{"compound": "HfNb3C4", "space_group": "C2/m", "method": "r²SCAN", "formation energy [eV/atom]": -0.76}
{"compound": "InB3O6", "space_group": "P6_3mc", "method": "r²SCAN", "G [GPa]": 69, "Young's modulus [GPa]": 177}
{"compound": "ordered Hg0.2Cd0.8Te(312) surface", "space_group": "I-4", "method": "r²SCAN", "surface formation energy [J/m2]": 0.25}
{"compound": "BaRhIn2", "space_group": "Cmcm", "method": "r²SCAN", "formation energy [eV/atom]": -0.59}
{"compound": "Ag3AsS4 (silver tetrathioarsenate)", "space_group": "Pmn2_1", "method": "HSE", "computed energy gap [eV]": 1.72}
{"compound": "Hf2CN", "space_group": "R-3m", "method": "OFR2", "formation energy [eV/atom]": -1.53}
{"compound": "rutile GeO2", "space_group": "P42/mnm", "method": "QSGW with the vertex", "Eg (QSGW with vertex corrections) [eV]": 5.00, "minimum direct band gap from QSGW with vertex corrections [eV]": 5.00, "lab value": "band gap = 4.68 eV (rutile, 10 K, optical absorption), band gap = 4.68 eV (rutile)"}
{"compound": "ordered MgSn0.5Ge0.5S3O12", "space_group": "R3", "method": "r2SCANh", "computed energy gap [eV]": 4.93}
{"compound": "AgInSeS", "space_group": "I212121", "system": "neutral Ag vacancy", "method": "r2SCAN+rVV10", "vacancy-induced change in total magnetic moment [μ_B]": 0.00}
{"compound": "SrLuCuS3", "space_group": "Cmcm", "method": "HSE", "formation energy [eV/atom]": -1.86}
{"compound": "MoPt2", "space_group": "Immm", "method": "r²SCAN", "G [GPa]": 146, "Young's modulus [GPa]": 375}
{"compound": "ε-tantalum mononitride", "space_group": "P-62m", "method": "r2SCAN+rVV10", "bulk modulus K [GPa]": 333, "lab value": "bulk modulus = 288 GPa (powder, synchrotron X-ray diffraction in a diamond anvil cell)"}
{"compound": "Mg3Ni2Al9(112) surface", "space_group": "Immm", "system": "spin-restricted", "method": "r2SCAN+rVV10", "WF [eV]": 4.01}
{"compound": "chalcopyrite BeSnAs2(213) surface", "space_group": "I-42d", "method": "r²SCAN", "remark": "may be polar", "surface formation energy [J/m2]": 0.96}
{"compound": "Sr3SbBO3", "space_group": "P6_3/mmc", "method": "r²SCAN", "mean atomic volume [A^3/atom]": 21.1}
{"compound": "Zr5Ge2As2", "space_group": "Cmce", "method": "r²SCAN", "G [GPa]": 45, "Young's modulus [GPa]": 121}
{"compound": "Cu2SnSeS2", "space_group": "Cmc2_1", "method": "HSE06+D3", "computed energy gap [eV]": 0.87}
{"compound": "Cu2ZnGeTeSe3(100) surface", "space_group": "Cm", "method": "r2SCAN+rVV10", "surface formation energy [J/m2]": 0.56}
{"compound": "ZrReSi(10-10) surface", "space_group": "P-62m", "method": "the study of adsorption in HSE06+D4 (starting from r2SCAN's structures)", "adsorption energy of hydrogen from HSE06 with the D4 dispersion correction [eV]": -1.405}
{"compound": "NASICON-type NZP", "method": "HSE", "computed energy gap [eV]": 6.21}
{"compound": "Ba(ClO3)2·H2O", "space_group": "C2/c", "method": "r2SCAN+rVV10", "formation energy [eV/atom]": -0.98, "lab value": "formation enthalpy = -0.9207 eV/atom (298.15 K)"}
{"compound": "Sc2TiO5", "space_group": "Cmc2_1", "system": "In substituting for Ti (InTi)", "method": "the study of a defect in HSE06 (with r2SCAN's lattice and size correction)", "HSE06 donor charge transition level below the conduction band minimum [eV]": 4.24, "HSE06 defect acceptor level above the VBM [eV]": 1.09, "HSE06-calculated depth ΔE of the deepest defect level from the closer of Ec and Ev [eV]": 1.09}
{"compound": "BaSrInSbO6", "space_group": "F-43m", "system": "(100) surface", "method": "r2SCAN+rVV10", "remark": "from the mean of two faces 1.2 eV apart; the crystal distorts in a learned potential", "semilocal EA [eV]": 3.14, "semi-local DFT ionization potential (IP) [eV]": 5.17}
{"compound": "CsNbN2(100) surface", "space_group": "I-42d", "method": "r2SCAN+rVV10", "remark": "may be polar", "surface formation energy [J/m2]": 1.98}